Calculated properties

With PET-MAD-S 1.6 (machine-learned potential), we obtain for Sn₃Hg₂PbS₆ [P-31m] a highest zone-centre vibration of the computed cell of 280.8 cm⁻¹.
With HSE06, we obtain for InSnSb [F-43m] a highest zone-centre vibration of the computed cell of 102.7 cm⁻¹.
With PBEsol, we obtain for PbSnSeS [Pmm2] a highest zone-centre vibration of the computed cell of 200.6 cm⁻¹.
Calculations on half-Heusler magnesium silver antimonide with PBEsol yield a highest zone-centre vibration of the computed cell of 196.8 cm⁻¹, a Poisson's ratio (Hill average) of 0.367, a longitudinal speed of sound in a polycrystal of 3.875 km/s, a transverse speed of sound in a polycrystal of 1.774 km/s and an elastic Debye temperature of 210.6 K. In experiments on MgAgSb (I-4c2), the transverse speed of sound is 1.715 km/s. In experiments on MgAgSb (phase not stated), the longitudinal speed of sound is 3708 m/s (polycrystal).